Calculated properties

Formula & Symmetry & System & experimental value & Method & Remark & Result \\
\hline
SrTiO3 in the perovskite structure with 1 vacant Ti site and 2 vacant O sites for every 8 formula units & - & lowest arrangement found, stress-free, space group P1, pseudocubic axes a ≤ b ≤ c & - & r²SCAN+rVV10 & not checked against measurements & lattice constant a 3.870 Å; cell parameter along the b axis 3.873 Å; c lattice parameter 3.944 Å; formula unit volume V_fu 59.10 Å^3; mean interoctahedral B–X–B bond angle 168.9 °; maximum deviation of the cell angles from 90° 0.5 ° \\
YRu2Si2 & I4/mmm & - & a = 4.158, c = 9.546 Å (ThCr2Si2-type body-centered tetragonal, quoted experimental structure) & r²SCAN & - & lattice constant a 4.1651 Å; c lattice constant 9.5392 Å \\